Computed values

Compound & Symmetry & Case & Method & Remark & Result & experiment \\
\hline
CaY2Au & Cmcm & - & r2SCAN meta-GGA & - & V_zz at the Au nucleus 28.0 ×10²¹ V/m²; EFG asymmetry parameter η at the Au site 0.77; modulus of the gold nuclear quadrupole coupling e²Qq/h 370 MHz; highest Au NQR frequency 203 MHz & - \\
K3BiF7 & Cm & - & HSE06 hybrid DFT & - & theoretical band gap E_g 1.43 eV & - \\
NbNiAuAl & P4mm & 197Au Mössbauer resonance & r2SCAN meta-GGA & - & Au quadrupole splitting -0.73 mm/s; V_zz at the Au nucleus -6.91 ×10²¹ V/m²; EFG asymmetry parameter η at the Au site 0.00 & - \\
CsAuPuSe3 & Cmcm & 197Au Mössbauer spectrum & r2SCAN+rVV10 & - & Au quadrupole splitting -1.23 mm/s; V_zz at the Au nucleus -11.6 ×10²¹ V/m²; EFG asymmetry parameter η at the Au site 0.14 & - \\
Sr2RuH6 & Fm-3m & calculated at 300 K & r2SCAN meta-GGA & - & median mean free path of heat carriers 51 nm; median relaxation time of heat-carrying phonons 18 ps & - \\
KHC3O2 & P21/c & - & r2SCAN+SOC & The holes are so heavy that they may hop rather than move in bands, which the calculation assumes & Seebeck coefficient S of the undoped material in its most conductive direction at 900 K -239 μV K⁻¹; thermopower S at 900 K (undoped, direction of second-highest electrical conductivity) -716 μV K⁻¹ & - \\
Sc11Ir4Sn9 & Cmmm & - & r2SCAN meta-GGA & - & V_zz at the Ir nucleus 24.7 ×10²¹ V/m²; EFG asymmetry parameter η at the Ir site 0.50; modulus of the iridium nuclear quadrupole coupling e²Qq/h 488 MHz; highest Ir NQR frequency 254 MHz & - \\
Ag2Mo2O7 & P-1 & - & GW (G₀W₀@r2SCAN) & - & theoretical minimum direct band gap 3.48 eV; theoretical energy gap including spin-orbit interaction 3.39 eV; theoretical direct gap E_g,dir with spin-orbit coupling included 3.44 eV & smallest direct gap 2.71 eV (diffuse reflectance), band gap 2.63 eV (diffuse reflectance) \\
HgNi2TeO6 & R3 & - & r2SCAN+U & - & V_zz at the Hg nucleus 34.1 ×10²¹ V/m²; EFG asymmetry parameter η at the Hg site 0.00; modulus of the mercury nuclear quadrupole coupling e²Qq/h 319 MHz; highest Hg NQR frequency 159 MHz & - \\
rhodium trifluoride & R-3c & H(i), optimal growth conditions for forming the defect & r2SCAN with HSE06 band edges & - & defect formation energy at the valence band maximum (q = -1) 4.43 eV & - \\
rhombohedral KHoS2(10-14)/orthorhombic SnS(100) heterostructure & - & - & r2SCAN+rVV10 with HSE06 band edges & 4f levels left out; this method missed its lab check & conduction band discontinuity ΔE_c (positive if higher in KHoS2) 0.66 eV & - \\
Sr2AlRhO6 & Fm-3m & - & r2SCAN meta-GGA & With all its spins parallel, the crystal lies 13 meV per spin above this order in r2SCAN, which is far more than in the model. So its spins don't follow the model, and none of these values can be relied on & asymptotic Curie temperature 54 K & - \\
amarantite (Fe2O(SO4)2·7H2O) & - & - & r2SCAN+SOC & - & magnetic anisotropy energy density 0.035 MJ/m³; anisotropy energy E_ani 0.035 meV per magnetic atom & - \\
BaWTeO5F2 & P21/c & W(Te) & r2SCAN with HSE06 band edges & - & zero-phonon line for hole capture in charge state +1 3.21 eV; reorganization energy for hole capture by the q = +1 defect 0.99 eV; average phonon energy ⟨ħω⟩ for hole trapping at a defect of charge +1 78 meV; lower bound on the HR factor for hole capture at charge +1 12.7; classical barrier for nonradiative hole capture in charge state +1 1.26 eV; PL band maximum ħω_max for radiative capture of a VBM hole in charge state +1 2.23 eV & - \\
Co2ZnSi & Fm-3m & - & r2SCAN meta-GGA & - & asymptotic Curie temperature -53 K & - \\
KHgIBr2 & P21/m & - & r2SCAN+rVV10 & - & modulus of the mercury nuclear quadrupole coupling e²Qq/h 247 MHz; highest Hg NQR frequency 138 MHz & - \\